Calculated properties

compound & symmetry & system & functional & remark & volume per atom [A^3/atom] & lab value \\
\hline
PbCs2O3 & Cmc21, orthorhombic & at p = 1 GPa & TPSS & - & 22.7 & - \\
AgSeVO5 & Pbcm, orthorhombic & (100) plane strained biaxially by +1.5% & MACE-MPA-0 (machine-learned potential) & - & 14.5 & - \\
ordered W0.75Mo0.25Se2 & Imm2, orthorhombic & (010) plane strained biaxially by +1.6% & MACE-MPA-0+D3(BJ) (machine-learned potential) & - & 21.1 & - \\
ordered Si0.5Ge0.5 & Pmma, orthorhombic & (001) plane strained biaxially by -1% & Tersoff (force field) & - & 21.0 & - \\
CuAu-I Al0.5In0.5As & - & (001) plane strained biaxially by +1.2% & PBE & - & 26.9 & - \\
RePb2InO6 & Fm-3m, cubic & - & PBEsol & - & 13.5 & - \\
AlGa3As3Sb & Cm, monoclinic & - & r²SCAN & - & 24.3 & - \\
beta-CrPO4 & - & (001) plane strained biaxially by +1.5% & MACE-MPA-0 (machine-learned potential) & not the ground state & 11.0 & unstrained CrPO4 (Imma): volume 11.74 Å³/atom (diffraction) \\
Al2SSe2 & P3m1 & at 3 GPa & PBE+D3(BJ) & - & 19.0 & - \\
NdRbTe2 & R-3m, rhombohedral & - & PBEsol & - & 38.0 & volume 38.70 Å³/atom (diffraction) \\
KScSTe & R3m & - & PBE & - & 27.8 & - \\
TiS & P4/nmm, tetragonal & - & r²SCAN & - & 16.2 & TiS (R-3m): volume 14.86 Å³/atom (diffraction) \\
ordered Al0.5Ga0.5N & P-6m2, hexagonal & - & LDA & - & 14.8 & - \\
ReTaB4 & P-6m2, hexagonal & - & SevenNet-l3i5 (machine-learned potential) & - & 9.5 & - \\
ordered In0.75Ga0.25Se & Cmmm, orthorhombic & +1.5% [001] uniaxial strain & r²SCAN & - & 24.5 & - \\
AlGaNSb & P3m1, trigonal & - & PBE & - & 19.0 & - \\